1. Ca₃Fe₂O₁₂Si₃ (space group Ia3̄d, cubic): DFT (LDA) energy of formation -2.9 eV/atom; vs experiment: formation enthalpy -5761.6 kJ/mol (andradite, 298 K)
2. BBr₃O₇Pb₇ (space group C2/c, monoclinic): PBE0 energy of formation -1.3 eV/atom
3. Cu₂O₂Sr (space group I4₁/amd, tetragonal): PBE+D3 computed least direct gap 1.77 eV; vs experiment: band gap 3.34 eV (polycrystal, spectroscopic ellipsometry)
4. orthorhombic SrPbO3 (space group Pnma), on the r2SCAN structure: DFT-HSE06 computed least direct gap 1.38 eV; vs experiment: band gap 1.76 eV (optical)
5. Al2SiO4(OH)2 (space group Pnma): BEEF-vdW isotropic shear modulus 100 GPa, isotropic Young's modulus 244 GPa, isotropic Poisson's ratio 0.221, elastic constant C11 323 GPa, elastic constant C12 74.7 GPa, elastic constant C13 107 GPa
6. gamma-CuBr (space group F-43m): vdW-DF2 elastic constant C33 41.1 GPa, elastic constant C44 13.6 GPa, elastic constant C66 13.6 GPa; vs experiment: C44 14.7 GPa
7. LBO (LiB3O5) (space group Pna21): HSEsol energy of formation -2.6 eV/atom; vs experiment: formation enthalpy -1113.7 kcal/mol for Li2B6O10 (polycrystal, 298 K, solution calorimetry)
8. Ce₇Ni₃ (space group P6₃mc, hexagonal): DFT-PBE energy of formation -0.2 eV/atom
9. Heusler Pd₂SnZr: DFT-r2SCAN volume 18 Å³/atom
10. AgTe₂Tl (space group I4̄m2, tetragonal): LAK computed band gap 0.0 eV; vs experiment: AgTe2Tl (phase not stated): band gap 0.6 eV
11. Cu₂Mg (space group Fd3̄m, cubic): OFR2 energy of formation -0.1 eV/atom; vs experiment: formation enthalpy -35 kJ/mol (by solution calorimetry in liquid aluminium)
12. zinc chromite (space group Fd3̄m, cubic): optB88-vdW volume 10 Å³/atom; vs experiment: volume 10.32 Å³/atom (298 K, diffraction)
13. alpha-tin: RPBE (remark: the same as without the splitting, since it has no polar mode) highest phonon at Γ with LO-TO splitting 167 cm⁻¹; vs experiment: zone-centre LO phonon 6 THz, or 200 cm⁻¹ (α, 90 K, inelastic neutron scattering)
14. ClNbO₈Pb₂Se₂ (space group P2₁, monoclinic): rVV10 computed band gap 2.3 eV; vs experiment: ClNbO8Pb2Se2 (monoclinic): band gap 3.67 eV
15. hcp yttrium: r2SCANh spin moment of Y 0.44 μB
16. covellite CuS (space group P63/mmc): AM05 (remark: the same as without the splitting, since it is a metal in AM05) highest phonon at Γ with LO-TO splitting 452 cm⁻¹
17. C15 Co₂Zr (space group Fd3̄m, cubic): HSE06+D3 spin moment of Zr 0.49 μB, spin moment of Co 1.99 μB
18. chalcopyrite CuInS2 (space group I-42d): r2SCAN+rVV10 longitudinal speed of sound 4.84 km/s, transverse speed of sound 2.35 km/s, Debye temperature 281 K; vs experiment: Debye temperature 264 K (chalcopyrite)
19. antifluorite magnesium stannide: optB88-vdW volume 26 Å³/atom; vs experiment: volume 25.73 Å³/atom (diffraction)
20. Al₂Co₃O₁₂Si₃ (space group Ia3̄d, cubic): revPBE energy of formation -2.0 eV/atom
21. tellurium tetrachloride (space group C2/c, monoclinic): rVV10 volume 29 Å³/atom; vs experiment: volume 30.23 Å³/atom (diffraction)
22. cubic perovskite cesium tin chloride: revPBE volume 38 Å³/atom; vs experiment: volume 33.35 Å³/atom (diffraction)
23. Heusler Rh2MnGe (space group Fm-3m): r2SCANh volume 14 Å³/atom
24. phosphoric acid (space group P2₁/c, monoclinic): optB86b-vdW lattice constant a 5.743 Å, lattice constant b 4.784 Å, lattice constant c 11.479 Å, cell angle β 95.15 degrees
25. cubic hafnium(IV) nitride: DFT (LDA) volume 10 Å³/atom; vs experiment: volume 10.75 Å³/atom (diffraction)
26. γ'-MoC (space group P63/mmc): DFT-HSE06 isotropic shear modulus 144 GPa, isotropic Young's modulus 384 GPa, isotropic Poisson's ratio 0.330, elastic constant C11 590 GPa, elastic constant C12 176 GPa, elastic constant C13 339 GPa; vs experiment: MoC (hexagonal): Poisson's ratio 0.204
27. chalcopyrite zinc tin phosphide (space group I4̄2d, tetragonal), single point on the r2SCAN geometry: r2SCAN with independent particles and HSE06's gap (remark: at long wavelengths) refractive index 3.14, birefringence 0.0218
28. Ba₂BiInS₅ (space group Cmc2₁, orthorhombic): DFT-PBEsol lattice constant a 4.145 Å, lattice constant b 18.183 Å, lattice constant c 12.670 Å; vs experiment: a = 4.253, b = 18.252, c = 12.685 Å (293 K, diffraction, on the paper's own axes)
29. hcp Cd (space group P63/mmc): PBE0 lattice constant a 3.017 Å, lattice constant c 5.571 Å; vs experiment: a = 2.979, c = 5.618 Å (HCP)
30. orpiment (arsenic trisulfide): MS2 volume 26 Å³/atom; vs experiment: volume 23.38 Å³/atom (diffraction)
31. Ba3MgSb2O9 (space group P63/mmc): RPBE lattice constant a 5.985 Å, lattice constant c 14.810 Å; vs experiment: a = 5.844, c = 14.409 Å (diffraction)
32. B₁₀Ba₂O₁₇ (space group P1̄, triclinic): BLYP (remark: it relaxed far from the starting structure) lattice constant a 6.866 Å, lattice constant b 10.316 Å, lattice constant c 10.410 Å, cell angle α 74.84 degrees, cell angle β 82.35 degrees, cell angle γ 71.66 degrees